Task: estimate the GGA-PBEsol result for Ga2NP (space group P3m1, #156) (remark: without LO-TO splitting).
Answer: top zone-centre optical mode 562 cm^-1

Task: estimate the optB86b-vdW result for NiAs-type TiAs (space group P63/mmc) (+1.6% biaxial strain in the (0001) plane) (remark: without LO-TO splitting).
Answer: top zone-centre optical mode 265 cm^-1

Task: estimate the LDA result for SnP2 (space group P2_1/m, #11) (remark: without LO-TO splitting).
Answer: top zone-centre optical mode 458 cm^-1

Measurements on MnS (rock salt, Fm-3m) find a highest zone-centre phonon of 185 cm⁻¹ (infrared reflectance).
Task: estimate the PET-OMat-S (machine-learned potential) result for MnS (space group Fm-3m) (remark: not the ground state; without LO-TO splitting).
Answer: top zone-centre optical mode 259 cm^-1

Q: What does PET-OMAD-S (machine-learned potential) give for Cu3GaN (space group Pm-3m) (remark: without LO-TO splitting)?
A: The top zone-centre optical mode is 507 cm^-1.

Task: estimate the SevenNet-l3i5 (machine-learned potential) result for YB6 (space group Pm-3m) (remark: without LO-TO splitting).
Answer: top zone-centre optical mode 1360 cm^-1

Task: estimate the GGA-PBEsol result for CaF2-type CoSi2 (-2% (001) biaxial strain) (remark: without LO-TO splitting).
Answer: top zone-centre optical mode 367 cm^-1

Q: What does PET-MAD-S 1.6 (machine-learned potential) give for a 2D slab of GaSe (uniaxial strain εxx = +1%, x ∥ shortest lattice vector) (remark: without LO-TO splitting)?
A: The top zone-centre optical mode is 299 cm^-1.

Task: estimate the vdW-DF-C09 result for Ga2InSbAs2 (space group P3m1, #156) (remark: without LO-TO splitting).
Answer: top zone-centre optical mode 244 cm^-1

Q: What does GGA-PBEsol give for MgZnSSe (space group P3m1, #156) (remark: without LO-TO splitting)?
A: The top zone-centre optical mode is 345 cm^-1.

Measurements on RbCl (Fm-3m) find a highest zone-centre phonon of 118 cm⁻¹ (film, far-infrared transmission).
Q: What does SCAN give for rock-salt RbCl (space group Fm-3m) (remark: without LO-TO splitting)?
A: The top zone-centre optical mode is 135 cm^-1.

Task: estimate the PET-OMAD-S (machine-learned potential) result for AgCuN (space group P-6m2, #187) (remark: without LO-TO splitting).
Answer: top zone-centre optical mode 538 cm^-1

Q: What does GGA-PBEsol give for Pb2HfTiO6 (space group I4mm) (remark: without LO-TO splitting)?
A: The top zone-centre optical mode is 807 cm^-1.

Task: estimate the PET-OMAD-S (machine-learned potential) result for CaCdO2 (space group P4/mmm, #123) (+1.2% (001) biaxial strain) (remark: without LO-TO splitting).
Answer: top zone-centre optical mode 405 cm^-1

Q: What does PET-OMat-S (machine-learned potential) give for InAgB2C2 (space group P-3m1, #164) (remark: without LO-TO splitting)?
A: The top zone-centre optical mode is 981 cm^-1.

Q: What does r²SCAN give for In2NAs (space group R3m, #160) (remark: without LO-TO splitting)?
A: The top zone-centre optical mode is 486 cm^-1.